DFT results

Task: estimate the r2SCAN meta-GGA result for Ti3PdAu in I4mm.
Answer: magnetization M 0.00 μ_B/atom

Task: estimate the r2SCAN+U+rVV10 result for dittmarite-type NH₄NiPO₄·H₂O.
Answer: magnetization M 0.00 μ_B/atom

Task: estimate the r2SCAN meta-GGA result for nickel gallium chromium sulfide (NiGaCr₄S₈) in F4̄3m.
Answer: magnetization M 0.00 μ_B/atom

As measured, UFe4P12 (Im-3) has a saturation moment per atom of 0.112 μB (filled skutterudite, single crystal, 1.9 K, magnetisation reached at 3 T).
Task: estimate the r2SCAN meta-GGA result for uranium iron phosphide (UFe₄P₁₂) in Im3̄.
Answer: magnetization M 0.12 μ_B/atom

Task: estimate the r2SCAN+rVV10 result for C₈H₁₀CoN₄O₆S₂ in P1̄.
Answer: magnetization M 0.10 μ_B/atom

Task: estimate the r2SCAN meta-GGA result for hexagonal perovskite Ba₃ZnRu₂O₉.
Answer: magnetization M 0.00 μ_B/atom

Q: What does r2SCAN+U give for orthorhombic perovskite NaMnF₃?
A: The magnetization M is 0.00 μ_B/atom.

Task: estimate the r2SCAN meta-GGA result for CaIrO4 in P21.
Answer: magnetization M 0.00 μ_B/atom

Task: estimate the r2SCAN meta-GGA result for vanadium sulfide (V₅S₆) in P3̄1c.
Answer: magnetization M 0.18 μ_B/atom

Q: What does r2SCAN+U give for barium molybdenum fluoride (BaMoF₇) in P2₁/m?
A: The magnetization M is 0.11 μ_B/atom.

Task: estimate the r2SCAN+U+rVV10 result for Sr2FeO3Br in P4/nmm.
Answer: magnetization M 0.00 μ_B/atom

Q: What does r2SCAN meta-GGA give for gold indium chromium sulfide (AuInCr₄S₈) in F4̄3m?
A: The magnetization M is 0.86 μ_B/atom.

Q: What does r2SCAN meta-GGA give for strontium vanadium oxide (Sr₅V₃O₁₃) in P6₃/m?
A: The magnetization M is 0.00 μ_B/atom.

When ZnCr2S4 (Fd-3m) is measured, the saturation moment per atom is 0.8571 μB (single crystal, in a saturating field, 1.5 K, pulsed-field magnetisation).
Q: What does r2SCAN meta-GGA give for spinel ZnCr2S4 in Fd-3m?
A: The magnetization M is 0.86 μ_B/atom.

Experiment gives Ba2CdReO6 (I4/m) a saturation moment per atom of 0.021 μB (polycrystal, 2 K, magnetometry at 7 T).
Task: estimate the r2SCAN meta-GGA result for double perovskite Ba₂CdReO₆.
Answer: magnetization M 0.10 μ_B/atom

Q: What does r2SCAN+U give for FeZrF6 in Immm?
A: The magnetization M is 0.00 μ_B/atom.